crystal, space group, system, method, remark, result, expt.
rhombohedral Ca3RhFeO6, R-3c, "Fe_Rh (q = 0) center, periodic cell with 44 atoms", PBEsol, -, net spin moment of the cell 21 μB; largest spin moment on one atom 3.760 μB, -
orthorhombic Mg2Zn3S5, Imm2, "S_i (q = 0) center, periodic cell with 30 atoms", r2SCAN, -, largest shift of a host atom 0.969 Å, -
rhombohedral In7GaP4As4, R3m, "V_P (q = 0) center (site 1 of 4), periodic cell with 48 atoms", r2SCAN, -, largest spin moment on one atom 0.086 μB, -
orthorhombic TiCoSn, Pnma, "(010) facet, slab thickness = 8.1 Å", r2SCAN+rVV10, -, work function 4.25 eV, -
kesterite Cu2ZnGeS4, I-4, "Ti substituting for Ge, 1 in 4", RS-DDH, -, computed widest gap near the Fermi level 1.794 eV; computed gap between filled and empty levels 1.794 eV, "undoped Cu2ZnGeS4 (I-4): band gap = 2.25 eV (single crystal, spectroscopic ellipsometry at room temperature)"
Mg3RhPd2Ga3, P-62m, -, MS0, -, density of states within about 0.4 eV of the Fermi level 0.378 states/eV per atom, -
tetragonal NiCu2Al3, P4/mmm, "Li_Cu center, substitution level 1/8", r2SCAN+rVV10, -, substitution energy 0.20 eV, -
tetragonal Pb3O4, P42/mbc, "Nb_Pb center (6-fold site), substitution level 1/12", r2SCAN+rVV10, doubtful, net spin moment of the cell 0.500 μB; largest spin moment on one atom 0.090 μB, -
Au3Al2, R-3m, "(0001) surface, 10.3 Å film", HSE06, -, work function 4.33 eV, -
monoclinic Ni3In4, C2/m, "(110) facet, slab thickness = 3.9 Å", r2SCAN+rVV10, doubtful: it includes the strain energy of another functional's geometry, surface energy 1.34 J/m², -
Ca2NiAgC, P4/mmm, -, LDA, doubtful: it includes the strain energy of another functional's geometry, formation energy -0.17 eV per atom, -
orthorhombic Rb2GeClBr3, Immm, -, vdW-DF2, -, electron effective mass 0.24 electron masses, -
orthorhombic Nb3N, Pnma, "(001) facet, slab thickness = 8.1 Å", PBEsol, -, density of states within about 0.2 eV of the Fermi level 0.809 states/eV per atom, -
monoclinic LaTl5S4, C2/m, -, r2SCAN, -, volume 30.9 Å³ per atom, -
tetragonal Ta6CrRu, I4/mmm, -, HSE06, -, density of states within about 0.4 eV of the Fermi level 0.544 states/eV per atom, -
hexagonal Ni6Ge2Si, P-62m, -, LDA, -, density of states within about 0.4 eV of the Fermi level 0.441 states/eV per atom, -
rhombohedral MgPSe3, R-3, "nanosheet, 2L", r2SCAN+D3(BJ), -, electron affinity 3.78 eV, -
tetragonal HfNbRh6, P4/mmm, "Hf_Nb (q = 0) center, periodic cell with 32 atoms", HISS, -, density of states within about 0.4 eV of the Fermi level 0.418 states/eV per atom, -
orthorhombic K4Ag2SbBi, Amm2, -, r2SCAN, -, lattice constant a 6.314 Å; lattice constant b 10.57 Å; lattice constant c 8.396 Å, -
monoclinic Sc4SSe5, C2/m, "Br_Se center (site 1 of 3), substitution level 1/15", LDA, -, density of states within about 0.4 eV of the Fermi level 0.095 states/eV per atom, -
hexagonal Zr3Hf3Ge2P, P-62m, -, LDA, -, density of states within about 0.4 eV of the Fermi level 0.414 states/eV per atom, -
rhombohedral Mg3Rh3In, R-3m, -, r2SCAN, -, formation energy -0.52 eV per atom, -
Cd4HgZnTe6, Cm, "neutral Zn-on-Te antisite (site 5 of 6), 36-atom cell, from the pure elements", PBEsol, -, formation energy 2.56 eV, -
rhombohedral Al5As3Sb2, R3m, "P_As center (site 1 of 3), substitution level 1/21", PET-OMAD-S (machine-learned potential), -, substitution energy -0.14 eV, -